Compound & Space group & experimental value & Theory & Result \\
\hline
rhombohedral LuGaO$_3$ & R3c, No. 161 & - & HSE06 & theoretical direct band gap 5.41 eV \\
wurtzite MgS & P63mc & MgS (cubic, Fm-3m): density = 2.68 g/cm³ (298 K) & r²SCANh & theoretical direct band gap 4.73 eV; D$_{calc}$ 2.07 g/cm^3; formation energy with respect to competing phases 23 meV per atom \\
rhombohedral Rb$_4$CaCl$_6$ & R$\bar{3}$c, No. 167 & - & r²SCAN+rVV10 & theoretical direct band gap 5.66 eV \\
orthorhombic BaAg$_2$TiSe$_4$ & Pma2, No. 28 & - & HSE06 & theoretical direct band gap 2.11 eV \\
triclinic Na$_2$Mn$_2$As$_2$O$_7$(AsO$_4$) & P1, No. 1 & - & r²SCAN+U & theoretical direct band gap 1.56 eV \\
monoclinic CoPdF$_4$ & P2$_1$/c, No. 14 & - & r²SCAN+U & theoretical direct band gap 1.91 eV \\
tetragonal Cs$_2$AlF$_5$ & P4/mmm, No. 123 & - & PBE0 & theoretical direct band gap 8.60 eV; D$_{calc}$ 3.79 g/cm^3 \\
BeTe & F-43m & smallest direct gap = 4.2 eV & r²SCAN+rVV10 & theoretical direct band gap 4.01 eV \\
KNbMnH6 & C2/c & - & r²SCAN & theoretical direct band gap 0.25 eV \\
orthorhombic Ag$_2$SrSnTe$_4$ & I222, No. 23 & - & HSE06 & theoretical direct band gap 0.07 eV \\
RbSrBi & P63/mmc & - & HSE06 & theoretical direct band gap 0.30 eV \\
KTaF6 & R-3 & - & HSE06 & theoretical direct band gap 8.65 eV; D$_{calc}$ 4.16 g/cm^3; formation energy with respect to competing phases 25 meV per atom \\
Rb2PtSb2 & Cmcm & - & PBE & theoretical direct band gap 0.61 eV \\
monoclinic Li$_2$CoS$_2$ & Cm, No. 8 & - & r²SCAN & theoretical direct band gap 1.00 eV \\
hexagonal Ba$_3$PtI$_4$ & P6$_3$/m, No. 176 & - & HSE06 & theoretical direct band gap 0.88 eV \\
rhombohedral CsNa$_2$Cu$_3$P$_2$ & R$\bar{3}$m, No. 166 & - & HSEsol & theoretical direct band gap 1.08 eV; D$_{calc}$ 4.12 g/cm^3 \\
cesium scandium indium fluoride (Cs2ScInF6) & Fm-3m, No. 225 & - & HSE06 & theoretical direct band gap 5.30 eV \\
monoclinic VTcBr$_2$Cl$_4$ & C2, No. 5 & - & r²SCAN+rVV10 & theoretical direct band gap 0.92 eV \\
trigonal LiMo$_2$S$_4$F & P3m1, No. 156 & - & HSE06 & theoretical direct band gap 2.07 eV \\
tetragonal LaAgNb$_2$O$_7$ & I$\bar{4}$m2, No. 119 & - & HSE06 & theoretical direct band gap 2.63 eV \\
rhombohedral ordered Ba$_{0.6}$Sr$_{0.4}$F$_2$ & R$\bar{3}$m, No. 166 & - & HSE06 & theoretical direct band gap 8.77 eV \\
Y-211 (BaY$_2$CuO$_5$) & - & - & HSE06 & theoretical direct band gap 3.77 eV \\
trigonal SrGaGeH & P3m1, No. 156 & - & r²SCANh & theoretical direct band gap 1.39 eV; D$_{calc}$ 5.02 g/cm^3; formation energy with respect to competing phases -57 meV per atom \\
rhombohedral Ga$_3$RhO$_6$ & R3, No. 146 & - & HSE06 & theoretical direct band gap 4.04 eV \\
hexagonal RbNaS & P6$_3$/mmc, No. 194 & - & r²SCAN+rVV10 & theoretical direct band gap 2.77 eV \\
hexagonal IrTeBr & P6$_3$mc, No. 186 & - & HSE06 & theoretical direct band gap 2.30 eV \\
LaBi2O4Cl & P4/mmm & LaBi2O4Cl (P21/c): band gap = 2.79 eV (powder, optical absorption edge) & HSE06 & theoretical direct band gap 2.76 eV \\
CoPdF6 & R-3 & - & r²SCAN+U & theoretical direct band gap 1.53 eV \\
orthorhombic KAgS & Pnma, No. 62 & - & HSE06 & theoretical direct band gap 3.24 eV \\
tetragonal Ba$_2$CoF$_6$ & I4/mmm, No. 139 & - & r²SCAN & theoretical direct band gap 1.75 eV \\
Mg3MnS4 & P-43m & - & r²SCAN+rVV10 & theoretical direct band gap 3.11 eV \\
tetragonal ZnBe$_2$Pt$_2$S$_5$ & I$\bar{4}$m2, No. 119 & - & HSEsol & theoretical direct band gap 2.49 eV; D$_{calc}$ 6.30 g/cm^3 \\